Simulation summary

Q: What does derived from a Pourbaix diagram (r2SCAN, with tabulated energies of ions and oxides) give for ZrTaN in P4/nmm?
A: The maximum Pourbaix decomposition energy per N atom at pH 1 from −0.5 to 0 V is 7.487 eV.